Bi2 Sb4 Se1 Te8, neutral Te-on-Bi antisite defect (Te_Bi) (next to 2 Se and 4 Te) in a sheet, 30-atom host supercell | HSE06 hybrid DFT | theoretical largest eigenvalue gap in the neighborhood of the Fermi level: 0.421 eV | theoretical E_LUMO − E_HOMO: 0.000 eV
orthorhombic NbCoP (niobium cobalt phosphide) in Pnma, (100) face, 9.1-Å-thick slab | DFT (PBEsol) | density of states within about 0.2 eV of the Fermi energy: 0.971 states/eV per atom
Ir2Sn3 in C2/c, (010) surface, 6.0 Å film | DFT-LDA | density of states within about 0.2 eV of the Fermi energy: 0.436 states/eV per atom
monoclinic Al5 Co4 Ni3 Ta2 Ti2 in Cm | MACE-MPA-0 (machine-learned potential) | formation energy from the elements: -0.26 eV per atom
tetragonal intermetallic YGaAl₂ in P4/mmm, substitutional Si on the Al site (Si_Al), on 1 of 16 sublattice sites | r²SCAN+SOC (remark: doubtful: it includes the strain energy of another functional's geometry) | substitutional energy: 0.38 eV
vacancy-ordered double perovskite cesium hexabromotellurate(IV), (111) face, 18.8-Å-thick slab | HSE06 hybrid DFT | mean nearest-neighbour distance: 2.968 Å | distance between the top and bottom atomic planes of the slab: 16.07 Å | shortest interatomic distance: 2.690 Å
TaRu2RhAl2 in P4mm, neutral Rh-on-Al antisite (next to 5 Al, 4 Rh, 4 Ru and 1 Ta), 48-atom cell, from the pure elements | PET-OMat-S (machine-learned potential) | ΔE_f: 1.94 eV
monoclinic Mo1 S1 Se3 W1 in P2₁/m, nanosheet, 1-layer | HSE06 hybrid DFT (remark: doubtful) | E_vac − E_VBM: 5.91 eV
monoclinic intermetallic ZrCuAl₂ in C2/m | HISS | density of states within about 0.4 eV of the Fermi energy: 0.220 states/eV per atom
rhombohedral Ca₄LaY₃Te₈ (calcium lanthanum yttrium telluride) in R3̄m | r2SCAN meta-GGA | density of states within about 0.4 eV of the Fermi energy: 0.437 states/eV per atom
rhombohedral intermetallic CoPdNi₃(112̄0) surface in R3m, 3.8-Å-thick slab | DFT-LDA (remark: doubtful: it includes the strain energy of another functional's geometry) | γ_surf: 2.86 J/m²
Ga6P5As in C2 | HSE06 hybrid DFT | Voigt–Reuss–Hill shear modulus: 55.34 GPa | polycrystalline Young's modulus (Hill): 136.4 GPa | isotropic Poisson ratio (VRH): 0.232 | empirical Vickers hardness estimate: 8.357 GPa | v_L (polycrystal): 6.067 km/s | S-wave velocity of the polycrystalline material: 3.583 km/s
tetragonal Pb₄SnS₅ (lead tin sulfide) in I4/m, (110) face, 6.6-Å-thick slab | WC | theoretical E_g: 0.90 eV; vs experiment: bulk Pb0.8Sn0.2S (alloy, Pnma): band gap 1.22 eV (295 K, diffuse reflectance)
triclinic Cs2 H2 S4 Th1(110) surface in P1̄, 9.8-Å-thick slab | HSE06 hybrid DFT | γ_surf: 0.29 J/m²
monoclinic intermetallic Sc₈RuCu₂(110) surface in C2/m, 13.4-Å-thick slab | DFT (PBEsol) | γ_surf: 1.58 J/m²
Hf2ZrSnS8 in C2/m, sheet, 2 layers | BEEF-vdW | m_h* (harmonic average over directions): 0.377 m₀
orthorhombic ScInN₂ (scandium indium nitride) in Pmma, (100) face, 11.3-Å-thick slab | DFT-LDA (remark: doubtful: it includes the strain energy of another functional's geometry) | γ_surf: 2.30 J/m²
rhombohedral Hf₂ZrN₂ (hafnium zirconium nitride) in R3m, (112̄0) face, 11.2-Å-thick slab | vdW-DF-cx | work function: 2.94 eV
rhombohedral NaF₃ (sodium fluoride) in R3̄m | vdW-DF2 | volume per atom: 16.2 Å^3/atom
CaCoNiSi2 in I-4m2, neutral Ca vacancy, 25-atom cell, from the pure elements | r2SCAN meta-GGA | ΔE_f: 3.49 eV
tetragonal intermetallic ScRhAu₂ in P4/mmm, substitutional Zr on the Sc site (Zr_Sc), on 1 of 8 sublattice sites | r²SCAN+SOC (remark: doubtful: it includes the strain energy of another functional's geometry) | substitutional energy: 0.75 eV
orthorhombic SrMgGe (strontium magnesium germanide) in Pnma, (100) face, 11.6-Å-thick slab | r2SCAN meta-GGA | theoretical E_g: 0.00 eV
chalcopyrite AgInSe2 in I-42d | LAK | theoretical largest eigenvalue gap in the neighborhood of the Fermi level: 0.744 eV | theoretical E_LUMO − E_HOMO: 0.744 eV; vs experiment: band gap 1.24 eV (chalcopyrite)
cubic Ni₆Zn₂C (nickel zinc carbide) in Fm3̄m | vdW-DF2 | theoretical E_g: 0.00 eV